Calculations on C6H8O2 (space group C2/c) (at 8 GPa) with PET-OMat-S+D3(BJ) (machine-learned potential) yield a lowest optical-branch frequency at the BZ center (negative for an imaginary mode) of 64.32 cm^-1.

Calculations on DyFeCu12 (space group Fm-3c) with DFT (PBE) yield a cell volume per atom of 13.7 A^3/atom.

With r2SCAN meta-GGA, we obtain for monoclinic ordered Sn0.25Si0.75Te2 (space group C2) a hole effective mass (harmonic mean over directions) of 0.462 m_0.

Calculations on monoclinic C8H10 (space group P21/c) (P = 4 GPa) with rVV10 yield a cell volume per atom of 7.0 A^3/atom. Experimentally, C8H10 (P21/c) at ambient pressure has a volume of 9.18 Å³/atom (160 K, diffraction).

With rVV10, we obtain for monoclinic XeC2O4F2 (space group C2/m) (remark: doubtful) a hole effective mass (harmonic mean over directions) of 4.947 m_0.

With PBEsol+D3(BJ), we obtain for tetragonal NpSi3 (neptunium silicide) (space group P4/mmm) (biaxial ε_∥ = +1.6%, (001) plane) a net magnetic moment μ of 0.00 μB per atom.

Calculations on rhombohedral HfTi2Cr2N5 (hafnium titanium chromium nitride) (space group R3m) with SevenNet-l3i5 (machine-learned potential) yield a cell volume per atom of 9.7 A^3/atom.

Calculations on tetragonal Ca-Li-Bi compound CaLiBi (space group P4/nmm) with DFT (PBEsol) yield a cell volume per atom of 25.8 A^3/atom.

Calculations on Pb3Ti2SnO9 (space group Cm) (-3% uniaxial strain along [001]) with r2SCAN meta-GGA yield an electron effective mass m* of 1.41 m_0.

With HSE06 hybrid DFT, we obtain for monoclinic CuBSSe (space group Cc) (P = 16 GPa) a cell volume per atom of 13.8 A^3/atom.

With HSE06 hybrid DFT, we obtain for Ba2OTe (space group P4/nmm) (-2% biaxial strain in the (001) plane) a cell volume per atom of 31.1 A^3/atom. When unstrained Ba2OTe (P4/nmm) is measured, the volume is 31.49 Å³/atom (200 K, diffraction).

Calculations on hexagonal niobium disilicide (NbSi2) (space group P6/mmm) with DFT (PBEsol) (remark: doubtful) yield a N(E) within ~0.2 eV of E_F of 0.605 states/eV per atom and a mean Fermi velocity ⟨v_F⟩ of 6.564 10⁵ m/s.

Calculations on PbHfSe3 (space group Amm2) with r2SCAN meta-GGA yield a formation energy per atom of -1.00 eV atom⁻¹.

Calculations on orthorhombic La-Pt-Zn-Pd compound La4PtZn2Pd (space group Pmm2) with r2SCAN meta-GGA yield a N(E) within ~0.2 eV of E_F of 0.908 states/eV per atom.

With PBEsol+DMFT, we obtain for monoclinic MoPt2S6 (molybdenum platinum sulfide) (space group C2/m) a calculated energy gap of 0.00 eV.

With GW (G0W0@HSE06), we obtain for trigonal Cd3PbSeTe3 (space group P3m1) a calculated energy gap of 1.58 eV.

Calculations on tetragonal SrGaAlSe4 (strontium gallium aluminum selenide) (space group P4/nbm) with SG4 yield a hole effective mass (harmonic mean over directions) of 0.683 m_0.

With r2SCAN meta-GGA, we obtain for cubic Ba2TiTaO6 (barium titanium tantalum oxide) (space group Fm-3m) a cell volume per atom of 13.3 A^3/atom.

Calculations on ZnIrF6 (space group P-31c) with HSE06 hybrid DFT yield a maximum spin magnetic moment on a single atom of 0.630 Bohr magnetons.

With PBEsol+DMFT, we obtain for NiPt (space group Amm2) (+1% uniaxial strain along [001]) a max. long-lived d moment (PM state) of 0.454 Bohr magnetons, a max. d-shell μ_inst of 1.066 Bohr magnetons and a quasiparticle mass enhancement of 1.794.

Calculations on trigonal Pd-Pt-Sn compound PdPt6Sn4 (space group P3m1) with GAM yield a N(E) within ~0.4 eV of E_F of 0.400 states/eV per atom.

With WC, we obtain for zinc-blende Si0.5Ge0.5 (uniaxial [001] strain of +2%) an electron effective mass m* of 0.27 m_0.

Calculations on La2Pt3ZnSn4 (space group P-4m2) (+1.5% biaxial strain in the (001) plane) with OFR2 yield a N(E) within ~0.2 eV of E_F of 0.426 states/eV per atom.

With vdW-DF3-opt2, we obtain for tetragonal Sc-Ti-Cu compound Sc2TiCu (space group P4/mmm) (uniaxial [001] strain of -1%) a N(E) within ~0.2 eV of E_F of 1.125 states/eV per atom, a mean Fermi velocity ⟨v_F⟩ of 2.501 10⁵ m/s, a ΔE vs. the undeformed cell of 0.291 meV/atom and a uniaxial tensile stress (negative in compression) of -0.555 GPa.